| crystal | symmetry | case | method | calculated energy band gap [eV] | experimental value |
|---|---|---|---|---|---|
| Y3ScO6 | R3 | uniaxial ε_[0001] = +1.6%, ε⊥ = 0 | revM11 | 11.63 | - |
| pseudobrookite-type Al2TiO5 | - | under biaxial strain of -2.4% in the (001) plane | PBEsol | 3.08 | - |
| Re2SSe3 | P3m1 | - | r2SCAN+D3(BJ) | 0.00 | - |
| FeRh4ZnPb2 | P4/mmm | - | HSE06 | 0.00 | - |
| Sn2VReS8 | Imm2 | - | rVV10 | 0.00 | - |
| PtPdIn4 | P4/mmm | - | r2SCAN | 0.00 | - |
| CuGeF6 | R-3 | in the CuSiF6 lattice | WC | 0.00 | - |
| Sc3CoGa3Ge2 | P-62m | uniaxially strained by -0.75% along [1-100] | r2SCAN | 0.00 | - |
| InAl3P2SbAs | Cm | under biaxial strain of +1% in the (100) plane | PBEsol | 0.77 | - |
| Ta3NiGe2Si2 | Pmm2 | - | r2SCAN | 0.00 | - |
| tetragonal SrHfO3 | I4/mcm | - | r2SCANh | 5.50 | SrHfO3 (cubic perovskite, Pm-3m): band gap 6.1 eV |
| La3NbO7 | Cmcm | uniaxially strained by +2.4% along [010] | mBEEF | 3.51 | unstrained La3NbO7 (phase not stated): band gap 3.9 eV (powder) |
| NpAl2 | Fd-3m | - | HSEsol | 0.00 | band gap 0 eV (MgCu2 type, metallic, no gap) |
| Zr3TiAs4 | P3m1 | at 2.5 GPa | HSE12 | 0.00 | - |
| B2Al4P3Sb3 | P-4m2 | - | PBEsol | 0.00 | - |
| CdHgSeTe | P3m1 | - | TPSSh | 0.00 | - |
| O | P4_2/mnm | - | LDA | 0.24 | - |
| Pb2CdSSe2 | I4mm | +1.6% biaxial strain in the (001) plane, other dimensions held | HSE06 | 0.64 | - |
| β-NbPt3 | - | at 15 GPa | PBEsol | 0.00 | - |
| Ga4BSbAs4 | Imm2 | - | r2SCAN0 | 1.40 | - |
| Sr2Cu2ZnO2S2 | I4/mmm | - | r2SCAN0 | 3.36 | band gap 2.7 eV |
| Ga2Al2As3Sb | R3m | on the lattice of Ga2Al2P3Sb | GW (G₀W₀@HSE06) | 1.38 | - |
| C3H9Br2IS | C2/c | at 4 GPa | DD-RSH-CAM | 4.44 | - |
| Mg2HgZnS4 | Cm | on the lattice of Cd2HgZnS4 | HSE06 | 2.21 | - |
| C38H40Cl6N6O2S2 | P-1 | - | HSE06+D3(BJ) | 1.04 | - |
| Li2CuPS4 | I-42m | - | PBEsol | 1.65 | - |
| NaLiMnS2 | Cm | - | HSE06 | 3.59 | - |
| C6H6N2O4S | Cc | [001]–[010] shear strain: +0.75% | HSE06+D3 | 3.92 | - |
| La2CCl2 | P-3m1 | - | HISS | 1.39 | - |
| C14H4S12 | P-1 | - | HSE06+D3(BJ) | 2.01 | - |
| Nb2Sn | I4/mmm | - | HSE06 | 0.00 | - |
| VRuCo2 | P4/mmm | - | HSE06 | 0.00 | - |